Simulation summary

HISS run on NbTiGe2As2 (space group No. 99) finished: atomic volume = 16 Å^3/atom
CHGNet 0.3.0+D3(BJ) (machine-learned potential) run on α-bismuth oxide (space group No. 14), +1.6% equibiaxial strain in (001) (remark: doubtful: it relaxed to a cell whose proportions differ from the given one's by over 8%) finished: atomic volume = 16 Å^3/atom [lab value: unstrained Bi2O3 (P21/c): volume 16.47 Å³/atom (diffraction)]
MACE-MPA-0 (machine-learned potential) run on Pd4Ni2Mg3Sb3 (space group No. 44) finished: atomic volume = 17 Å^3/atom
DFT (LDA) run on IrNi3Ta2 (space group No. 166) finished: atomic volume = 13 Å^3/atom